Computed values

| Formula | Symmetry | Theory | Remark | Result | experiment |
|---|---|---|---|---|---|
| Li24Zr6O19(O2)5 | P1 | r²SCAN+rVV10 | - | decomposition energy ΔE_d (compound minus competing phases) 36 meV per atom | - |
| Zn3Ge3N4 | P21 | r²SCAN | - | calculated density 6.13 g/cc; decomposition energy ΔE_d (compound minus competing phases) 89 meV per atom; cohesive energy E_c 3.70 eV atom⁻¹; electronic density of states at the Fermi level N(E_F) 0.09 per eV per atom | - |
| MnNiAl2 | P4/mmm | r²SCAN | - | net spin moment 0.7 Bohr magnetons per atom | Ni0.5Mn0.5Al (alloy, Pm-3m): saturation moment per atom = 0.385 μB (4 K, vibrating sample magnetometry) |
| CrTeI | Pmmn | r²SCAN+rVV10 | - | theoretical band gap 0.0 eV | - |
| Co3Rh | Fm-3m | r²SCAN | - | largest site-resolved magnetic moment 2.16 μ_B; magnetic polarization J 1.69 T; absolute DOS spin polarization at E_F 70 %; energy change from FM to the most stable non-FM ordering 212 meV per magnetic atom | - |
| TaTcO4 | I41md | HSE06 | - | theoretical min. direct gap 2.14 eV | - |
| Cu2Fe3S3 | I-4m2 | r²SCAN | - | calculated density 5.32 g/cc; decomposition energy ΔE_d (compound minus competing phases) 345 meV per atom; cohesive energy E_c 3.91 eV atom⁻¹; electronic density of states at the Fermi level N(E_F) 0.58 per eV per atom | - |
| HfW2O6 | P42/mnm | r²SCAN | - | calculated density 10.19 g/cc; decomposition energy ΔE_d (compound minus competing phases) 171 meV per atom; cohesive energy E_c 6.87 eV atom⁻¹; electronic density of states at the Fermi level N(E_F) 0.25 per eV per atom | - |
| Ac2Co3O9 | I23 | r²SCAN | - | net spin moment 0.2 Bohr magnetons per atom | - |
| VFe6Ir2Ga3 | Imm2 | r²SCAN+rVV10 | - | calculated density 10.74 g/cc; decomposition energy ΔE_d (compound minus competing phases) 56 meV per atom; cohesive energy E_c 5.12 eV atom⁻¹; electronic density of states at the Fermi level N(E_F) 0.55 per eV per atom | - |
| Ti2SnO6 | P42/mnm | r²SCAN+U+rVV10 | - | cell volume per atom 11 Å^3/atom | - |
| MnNi2Al2 | I4mm | r²SCAN | the magnetic order is undecided | largest site-resolved magnetic moment 3.65 μ_B; magnetic polarization J 0.76 T; absolute DOS spin polarization at E_F 21 %; energy change from FM to the most stable non-FM ordering 0.0 meV per magnetic atom | - |